First-principles data

GGA-PBE gives Sn₃NbS₈ (P-6m2) (remark: doubtful: it includes the strain energy of another functional's geometry) an enthalpy of formation of -0.24 eV atom⁻¹.
GGA-PBEsol predicts that a nanosheet of SnZrSe₄ (uniaxial ΔL/L0 = +1.2% along the in-plane direction orthogonal to a shortest lattice vector) has a DOS near EF (about ±0.2 eV) of 0.209 states/eV per atom.
GGA-PBE predicts that Al₂GaBP₄ (Pm) ((001) biaxial strain, ε∥ = +2%, ε⊥ = 0) has a strain energy Es of 8.933 meV/atom and a direction-averaged in-plane stress σip (positive for tension) of 3.799 GPa.
GGA-PBEsol predicts that Ti₃C₂Si (P6₃/mmc) (+2.4% (0001) biaxial strain) has a unit-cell edge length a of 3.116 Å, a cell parameter along the c axis of 17.34 Å, a mass density of 4.456 g/cm³, an average nearest-neighbour interatomic distance of 2.213 Å, a minimum first-shell distance around Ti of 2.097 Å and a maximum distance from Ti to its first-shell neighbors of 2.195 Å. In the lab, unstrained Ti3C2Si (P63/mmc) shows a = 3.065, c = 17.67 Å (powder, XRD) and a density of 4.52 g/cm³ (theoretical density from lattice parameters).
r2SCAN meta-GGA predicts that Al₂ScB₂N₅ (R3m) has a cell volume per atom of 9.4 Å³/atom.
r2SCAN meta-GGA gives AlRu₂W (Fm-3m) a DOS near EF (about ±0.2 eV) of 1.010 states/eV per atom and an avg. Fermi velocity vF of 2.504 10⁵ m/s.
GGA-PBE predicts that Ni₃Sb (Pm-3m) has a DOS near EF (about ±0.2 eV) of 0.925 states/eV per atom and an avg. Fermi velocity vF of 2.539 10⁵ m/s.
PET-OMAD-S (machine-learned potential) gives Ti₄O₅ (I4/m) (at p = 6 GPa) a cell volume per atom of 9.5 Å³/atom.
GGA-PBE predicts that SiZr5N6 (C2/m) has an average nearest-neighbor distance at the 6-coordinate Si site of 2.050 Å.
PET-OMat-S (machine-learned potential) gives NbZrN₂ (P4/mmm) (-3% [110] uniaxial strain, lateral dimensions fixed) a strain energy Es of 19.16 meV/atom and a tension-positive uniaxial stress of -18.86 GPa.
GGA-PBEsol gives a sheet of CuGaBr4 (+1% biaxial strain in its plane) an average nearest-neighbour interatomic distance of 2.543 Å, a vertical height h between the lowest and highest atoms of 2.991 Å, a minimum first-shell distance around Br of 2.471 Å and a maximum distance from Br to its first-shell neighbors of 2.666 Å.
MACE-MPA-0 (machine-learned potential) predicts that Fe₂LiNaSb₂ (P4mm) has a cell volume per atom of 20.5 Å³/atom.
DFT-LDA predicts that L10 ZnPt has a cell volume per atom of 13.5 Å³/atom. Experiment gives ZnPt (P4/mmm) a volume of 14.40 Å³/atom (diffraction).
rVV10 gives MnFe2Co (Cmmm) (+4.5% biaxial strain in the (100) plane, other dimensions held) a total magnetic moment per atom of 1.87 μB per atom.
GGA-PBEsol predicts that GeSi₁₃ (R3) (remark: without LO-TO splitting) has a top zone-centre optical mode of 504 cm^-1.
GFN1-xTB (tight binding) gives MoWS₂Se₂ (P-6m2) a harmonic mean of the directional hole effective masses of 1.050 m₀, a polycrystalline shear modulus in the Voigt-Reuss-Hill approximation of 29.80 GPa, a Young's modulus (Voigt–Reuss–Hill average) of 75.48 GPa, an elastic stiffness constant C11 of 166.6 GPa and an elastic stiffness constant C12 of 31.85 GPa.
mBJ gives Sc₂Sn₂SeTe₄ (Cm) a calculated bandgap of 0.59 eV.
GLLB-SC predicts that Ca₃AsPO₈ (R3m) (remark: doubtful) has a harmonic mean of the directional hole effective masses of 2.599 m₀.
PBE+D3(BJ) gives Sn4S3Se5 (Cm) (Cm order with 50% unlike pairs) a mass density of 5.458 g/cm³, an average nearest-neighbour interatomic distance of 2.651 Å, a unit-cell edge length a of 24.65 Å, a unit cell dimension b of 3.779 Å, a cell parameter along the c axis of 6.531 Å and a β (conventional cell) of 105.0 °.
r2SCAN meta-GGA gives HgZn₂CdSe₂Te₂ (Cmm2) a unit-cell edge length a of 8.587 Å, a unit cell dimension b of 8.689 Å, a cell parameter along the c axis of 6.166 Å, a mass density of 6.186 g/cm³, an average nearest-neighbour interatomic distance of 2.585 Å and a minimum first-shell distance around Cd of 2.658 Å.
GGA-PBEsol gives Mo₃WN₄ (P-6m2) (remark: without LO-TO splitting) a top zone-centre optical mode of 628 cm^-1.
GGA-PBE predicts that Ti₂GeSi (P4/mmm) has a calculated bandgap of 0.00 eV.
optB88-vdW predicts that Re₂Nb (I4/mmm) has an elastic stiffness constant C33 of 452.1 GPa, an elastic stiffness constant C44 of 126.6 GPa, a Poisson's ratio (Hill) of 0.317, a speed of sound (longitudinal, polycrystalline) of 5.354 km/s, a transverse acoustic velocity vT in polycrystalline form of 2.769 km/s and a Debye temperature (elastic) of 365.7 K.
HSE06@PBE predicts that MoW₃O₁₂ (I4mm) (-3% (001) biaxial strain) has a calculated bandgap of 1.97 eV.
GGA-PBE gives NiPdRh4S8 (F-43m) (at 6 GPa) a DOS near EF (about ±0.4 eV) of 0.577 states/eV per atom.
PBE+D4 gives Al₂PAs (Cm) (remark: doubtful: it includes the strain energy of another functional's geometry) an enthalpy of formation of -0.53 eV atom⁻¹.
PET-OMat-S (machine-learned potential) predicts that Al₂In₂BN₅ (R3m) has a cell volume per atom of 11.8 Å³/atom.
r2SCAN meta-GGA gives LuPb2AsO6 (P4/mmm) (remark: doubtful: it includes the strain energy of another functional's geometry) an enthalpy of formation of -1.75 eV atom⁻¹.
GGA-PBEsol gives perovskite CrLuO₃ (at p = 6 GPa) (remark: not the ground state) a unit-cell edge length a of 5.462 Å, a unit cell dimension b of 7.351 Å, a cell parameter along the c axis of 5.068 Å, a mass density of 8.975 g/cm³, an average nearest-neighbour interatomic distance of 1.993 Å and a maximum distance from Lu to its first-shell neighbors of 2.586 Å. Measurements on CrLuO3 (orthorhombic perovskite (GdFeO3 type), Pnma) find a = 5.502, b = 7.481, c = 5.179 Å (295 K, Pnma setting, neutron powder diffraction, on the paper's own axes).
GGA-PBE gives orthorhombic tridymite (SiO₂) (C222₁) (+0.75% strain applied along the [100] axis) a strain energy Es of 0.045 meV/atom and a tension-positive uniaxial stress of 0.404 GPa.
PET-OMat-S (machine-learned potential) gives a nanosheet of GaN a lowest q = 0 optical phonon frequency ν_opt (minus sign if imaginary) of 281.7 cm^-1.
DFT-LDA gives Ti₂CaBaO₆ (I-42m) a mass density of 5.265 g/cm³, an average nearest-neighbour interatomic distance of 2.076 Å, a unit-cell edge length a of 5.453 Å, a cell parameter along the c axis of 7.831 Å and an average nearest-neighbor distance at the 12-coordinate Ba site of 2.751 Å.